Crystal & Symmetry & Case & Method & Remark & Result & observed \\
\hline
Rb$_2$CdGeSe$_4$ & I$\bar{4}$, no. 82 & strained +4.5% in shear between [100] and [001] & hybrid DFT (HSE06) & - & computed lowest direct band-gap energy E$_{dir}$ 2.482 eV; directionally averaged hole effective mass (harmonic mean) 0.853 m_0; E$_{strained}$ − E$_{unstrained}$ 2.167 meV atom⁻¹; stress in shear 0.464 GPa & - \\
double perovskite Ba$_2$MgWO$_6$ & Fm$\bar{3}$m, no. 225 & - & DFT (r2SCAN) & - & G$_{VRH}$ 82.91 GPa; polycrystalline Young's modulus (Hill) 206.9 GPa; elastic constant C$_{11}$ 219.8 GPa; elastic constant C$_{12}$ 95.41 GPa; elastic constant C$_{44}$ 100.5 GPa & - \\
η-Mn3N2 & I4/mmm & spins ferromagnetic & DFT (r2SCAN) & - & mean atomic volume 10 Å^3/atom & - \\
Mo$_3$S$_4$Se$_2$ & P3m1, no. 156 & - & rev-vdW-DF2 & - & mean atomic volume 19 Å^3/atom & - \\
Ga4AlP5 & I-4m2 & - & DFT (r2SCAN) & doubtful & real part of the complex refractive index at 193 nm 1.618 & - \\
ZrTiFe$_2$Ir$_2$Si$_2$ & P$\bar{4}$m2, no. 115 & - & revTPSS & doubtful: it includes the strain energy of another functional's geometry & ΔE$_f$ -0.7 eV/atom & - \\
CoAl$_5$ & P$\bar{6}$2m, no. 189 & - & DFT-PBEsol & - & ρ$_{calc}$ 3.754 g/cc; average distance from each atom to its closest neighbor 2.654 Å; cell length a 4.756 Å; unit-cell parameter c 4.376 Å; avg. NN distance at the Co site (12 neighbors) 2.701 Å & - \\
Cs4PtO4 & C2/m & - & SevenNet-0 (machine-learned potential) & without LO-TO splitting & maximum zone-center phonon frequency (no LO-TO splitting) 561 cm^-1 & - \\
Au$_8$Ge & I4/mmm, no. 139 & - & hybrid DFT (HSE06) & - & mean atomic volume 18 Å^3/atom & - \\
Sn$_3$HfO$_8$ & C222, no. 21 & cell parameters taken from Sn$_3$GeO$_8$ & DFT (r2SCAN) & - & effective mass of electrons 0.36 m_0 & - \\
YLuFe$_2$CGe$_2$ & Cm, no. 8 & - & DFT (r2SCAN) & - & mean atomic volume 16 Å^3/atom & - \\
Pd$_2$Au$_3$In$_3$ & P$\bar{6}$2m, no. 189 & - & MACE-MPA-0 (machine-learned potential) & - & bulk modulus K 82 GPa & - \\
CoNi$_3$Al$_2$ & P4mm, no. 99 & - & DFT-PBEsol & - & mean atomic volume 11 Å^3/atom & - \\
ScTiPbN & P$\bar{3}$m1, no. 164 & P$\bar{3}$m1 configuration, 17% heteroatomic pairs & r2SCAN+SOC & - & DOS near E$_F$ (about ±0.4 eV) 0.501 states/eV per atom; energy relative to the P$\bar{3}$m1 ordering with 0% unlike pairs 7.318 meV atom⁻¹ & - \\
HfO2 & Pca21 & +1.12% shear strain between [010] and [001] & SevenNet-l3i5+D3(BJ) (machine-learned potential) & - & E$_{strained}$ − E$_{unstrained}$ 0.360 meV atom⁻¹; stress in shear 0.931 GPa & - \\
C4H8N10O8 & P-1 & at 6 GPa & rVV10 & - & mean atomic volume 8 Å^3/atom & C4H8N10O8 (P-1) at ambient pressure: volume = 9.79 Å³/atom (296 K, diffraction) \\